BEEF-vdW gives Mg₂Sc₂Pd₃Pt₉ intermetallic [Cm, monoclinic] (Cm site ordering, fraction of unlike pairs = 42%) a N(E) within ~0.4 eV of EF of 0.781 states/eV per atom.
GAM gives MgPd₂O₃ (magnesium palladium oxide) [C2/m, monoclinic] a N(E) within ~0.4 eV of EF of 0.370 states/eV per atom.
GGA-PBEsol predicts that PdNi3Ge2 [P3m1] has a N(E) within ~0.4 eV of EF of 0.529 states/eV per atom.
AM05 gives TaNbN₂ (tantalum niobium nitride) [P3̄m1, trigonal] (using the TaMoN₂ cell parameters) a N(E) within ~0.4 eV of EF of 0.269 states/eV per atom.
DFT-LDA gives TaNb₆WC₄ (tantalum niobium tungsten carbide) [P3m1, trigonal] (at 2 gigapascals) a N(E) within ~0.4 eV of EF of 0.454 states/eV per atom.
r2SCAN+rVV10 predicts that Pb₃ZrTiRuO₉ [Amm2, orthorhombic] (-1.2% isotropic strain within the (100) plane) has a N(E) within ~0.4 eV of EF of 0.122 states/eV per atom, a DOS spin polarization near EF of -92.50 %, a maximum atom-resolved spin moment of 1.206 Bohr magnetons, a strain energy Es of 3.430 meV per atom and a mean in-plane normal stress in the tension-positive convention of -3.646 GPa.
r²SCAN gives Ti₂TaNbNi₂Ga₁₀ [I4/mmm, tetragonal] (using the Ti₂TaNbNi₂Al₁₀ cell parameters) a N(E) within ~0.4 eV of EF of 0.640 states/eV per atom.
WC gives TiMo₂TaS₈ (titanium molybdenum tantalum sulfide) [P6̄m2, hexagonal] (+1.6% [11̄00] uniaxial strain) a N(E) within ~0.4 eV of EF of 0.303 states/eV per atom.
optB88-vdW predicts that Mg₃Y₃RhCuZn [P6̄2c, hexagonal] ([11̄00]–[112̄0] shear strain: +2.25%) has a N(E) within ~0.4 eV of EF of 0.727 states/eV per atom.
r²SCAN gives Nb3VO8 [Pmmm] a N(E) within ~0.4 eV of EF of 0.401 states/eV per atom, a DOS spin polarization near EF of 46.43 % and a maximum atom-resolved spin moment of 2.011 Bohr magnetons.
GGA-PBEsol gives CoPd₂ intermetallic [C2/m, monoclinic] (spins antiparallel between neighbouring (010) planes) a N(E) within ~0.4 eV of EF of 1.308 states/eV per atom, a maximum atom-resolved spin moment of 2.041 Bohr magnetons and an E − E(FM start) of 174.8 meV per Co atom.
r2SCAN+rVV10 predicts that MoSn₃S₄Se₄ [P3m1, trigonal] has a N(E) within ~0.4 eV of EF of 0.308 states/eV per atom.
GGA-PBEsol gives La₄Zr₃ScBi₂Sb₂ [C2, monoclinic] a N(E) within ~0.4 eV of EF of 1.249 states/eV per atom.
AM05 predicts that In₃Al₂B₂N₇ [I4mm, tetragonal] (at 6 gigapascals) has a N(E) within ~0.4 eV of EF of 0.107 states/eV per atom.
GGA-PBEsol gives CaY3Zn8 [R3m] (on the lattice of CaY3Al8) (remark: doubtful: the average over energy may be far from the value at the Fermi level itself, and can even change the other way) a N(E) within ~0.4 eV of EF of 0.644 states/eV per atom.
GGA-PBEsol gives Pu₃Al intermetallic [P4mm, tetragonal] (+3.6% isotropic strain within the (001) plane) a N(E) within ~0.4 eV of EF of 2.638 states/eV per atom, a maximum atom-resolved spin moment of 3.726 Bohr magnetons, a strain energy Es of 13.87 meV per atom and a mean in-plane normal stress in the tension-positive convention of 2.797 GPa.
DFT-LDA predicts that Hf₃Sc₃Rh₄In₆ intermetallic [Amm2, orthorhombic] has a N(E) within ~0.4 eV of EF of 0.572 states/eV per atom.
MS0 gives Co₂O (cobalt oxide) [Pnnm, orthorhombic] (remark: doubtful: the cell isn't fully relaxed) a N(E) within ~0.4 eV of EF of 0.647 states/eV per atom, a DOS spin polarization near EF of -80.47 % and a maximum atom-resolved spin moment of 2.112 Bohr magnetons.
r²SCAN predicts that VCo₄Ga₃ intermetallic [Cmcm, orthorhombic] has a N(E) within ~0.4 eV of EF of 0.485 states/eV per atom, a DOS spin polarization near EF of 42.83 % and a maximum atom-resolved spin moment of 0.771 Bohr magnetons.
HSEsol predicts that HfTaNb₂Ni₄Si₈ [I4mm, tetragonal] (FM state) has a N(E) within ~0.4 eV of EF of 0.236 states/eV per atom, a DOS spin polarization near EF of -18.56 % and a maximum atom-resolved spin moment of 0.571 Bohr magnetons.
r²SCAN predicts that ZrC₁₂ (zirconium carbide) [Fm3̄m, cubic] (using the ZrB₁₂ cell parameters) has a N(E) within ~0.4 eV of EF of 0.476 states/eV per atom.
GGA-PBEsol predicts that Fe2Pd5 [C2/c] (-0.8% uniaxial strain along [010]) has a N(E) within ~0.4 eV of EF of 0.856 states/eV per atom, a DOS spin polarization near EF of -54.76 %, a maximum atom-resolved spin moment of 3.125 Bohr magnetons, a strain energy Es of 0.505 meV per atom and a uniaxial stress (+ tensile, − compressive) of -1.594 GPa.
r²SCAN predicts that NbTa₃Co₇Cu intermetallic [P3m1, trigonal] has a N(E) within ~0.4 eV of EF of 1.071 states/eV per atom, a DOS spin polarization near EF of -1.43 % and a maximum atom-resolved spin moment of 1.482 Bohr magnetons.
DFT-LDA predicts that UGa intermetallic [Cmmm, orthorhombic] (relaxed from Cmmm) has a N(E) within ~0.4 eV of EF of 2.001 states/eV per atom and a DOS spin polarization near EF of 2.00 %.
GGA-PBEsol gives NiPt intermetallic [P2/m, monoclinic] (+3% [001] uniaxial strain) a N(E) within ~0.4 eV of EF of 1.487 states/eV per atom, a DOS spin polarization near EF of -42.37 %, a maximum atom-resolved spin moment of 0.760 Bohr magnetons, a strain energy Es of 8.533 meV per atom and a uniaxial stress (+ tensile, − compressive) of 6.941 GPa. As measured, unstrained Ni0.5Pt0.5 (alloy, Fm-3m) has an ordered moment of 0.28 μB (for Ni, magnetic diffuse neutron scattering).
GGA-PBEsol gives Ti₃CrCN [Amm2, orthorhombic] (parallel magnetic moments) a N(E) within ~0.4 eV of EF of 0.598 states/eV per atom, a DOS spin polarization near EF of -1.65 % and a maximum atom-resolved spin moment of 0.382 Bohr magnetons.
GGA-PBEsol predicts that Pd₃Pt₂Ni₃ intermetallic [R3m, rhombohedral] (spins antiparallel between neighbouring (112̄0) planes) has a N(E) within ~0.4 eV of EF of 1.864 states/eV per atom, a maximum atom-resolved spin moment of 0.545 Bohr magnetons and a relative energy E_rel (FM-initialized state taken as zero) of 60.24 meV per Ni atom.
r2SCAN-L gives UTl3 [Pm-3m] a N(E) within ~0.4 eV of EF of 0.679 states/eV per atom and a maximum atom-resolved spin moment of 2.640 Bohr magnetons. When it is measured, the ordered moment is 1.6 μB (AuCu3 type, for U, 4.2 K, neutron diffraction).
GGA-PBEsol predicts that TiCuPd intermetallic [P6/mmm, hexagonal] (using the TiCuAu cell parameters) has a N(E) within ~0.4 eV of EF of 1.044 states/eV per atom.
r2SCAN+D3(BJ) gives ZnHg3P8 [C2/m] (+0.75% biaxial strain in the (100) plane) (remark: doubtful: a label or description may not fit the structure that was computed) a N(E) within ~0.4 eV of EF of 0.161 states/eV per atom, a strain energy Es of 0.567 meV per atom and a mean in-plane normal stress in the tension-positive convention of 0.645 GPa.
HISS predicts that Y₄AsSb₂Se [P2/m, monoclinic] has a N(E) within ~0.4 eV of EF of 0.219 states/eV per atom.
AM05 predicts that Sc₇Ni₂Te₂ (scandium nickel telluride) [Imm2, orthorhombic] has a N(E) within ~0.4 eV of EF of 0.969 states/eV per atom.